Simulation summary

1. W (Im-3m), -1% uniaxial strain along [110]: TM volume 15.8 Å³/atom; vs measured: unstrained W (Im-3m): volume 15.85 Å³/atom (298 K, diffraction)
2. Cd2PtO4 (No. 65): WC energy of formation -1.06 eV/atom
3. Zr2WTi2C5 (No. 160), R3m order with 12% unlike pairs: HSE06 (remark: doubtful: it includes the strain energy of another functional's geometry) energy of formation -0.77 eV/atom
4. zirconium molybdate (No. 12): r2SCAN+D3(BJ) mean electron mass 1.01 m_e